1. CoPtAl6 (P-6m2): DFT (PBEsol) volume 14.8 Å³ per atom
2. trigonal HfMo₂Si₃C₆ (#156): PET-OMat-S (machine-learned potential) volume 12.2 Å³ per atom
3. tetragonal CoAl₄Ni₂Cu (#99): PET-OMat-S (machine-learned potential) volume 12.2 Å³ per atom
4. monoclinic MoO₃ (#9): DFT (PBEsol) volume 13.9 Å³ per atom; vs expt.: MoO3 (Pnma): volume = 12.68 Å³/atom (293 K, diffraction)
5. Sc2Pt6B (Fm-3m): AM05 volume 14.9 Å³ per atom
6. trigonal Au₅Cu₄Bi (#156): r2SCAN meta-GGA volume 17.3 Å³ per atom
7. tetragonal Ni₅AlAs (#123): DFT-LDA volume 11.4 Å³ per atom
8. tetragonal SrCaMg₂Cu₄ (#123), -2% strain applied along the [100] axis: PET-OMAD-S (machine-learned potential) volume 19.1 Å³ per atom
9. tetragonal Co₃Sn₂ (#123): MACE-MPA-0 (machine-learned potential) volume 14.4 Å³ per atom
10. Ge2Sb2Se5 (P-3m1), P-3m1 order with 29% unlike pairs: r2SCAN+rVV10 volume 24.9 Å³ per atom
11. BiNbO4 (P-1), -1% biaxial strain in the (010) plane: DFT (PBEsol) volume 13.3 Å³ per atom; vs expt.: unstrained BiNbO4 (P-1): volume = 13.55 Å³/atom (diffraction)
12. Cu2GeSb2 (I-42d): r2SCAN meta-GGA volume 23.2 Å³ per atom
13. monoclinic C₆Cl₂N₄S₂ (#14), pressure: 6 GPa: HSE06+D3 volume 12.7 Å³ per atom
14. rock salt InN (#225): TM volume 12.6 Å³ per atom; vs expt.: InN (P63mc): volume = 15.39 Å³/atom (diffraction)
15. monoclinic Mg₂HgZnSe₃S (#8), pressure: 3 GPa: HSE06 hybrid DFT volume 24.1 Å³ per atom
16. α-PbO2-type SnO₂ (#60): DFT (PBEsol) volume 12.0 Å³ per atom; vs expt.: SnO2 (P42/mnm): volume = 11.91 Å³/atom (diffraction)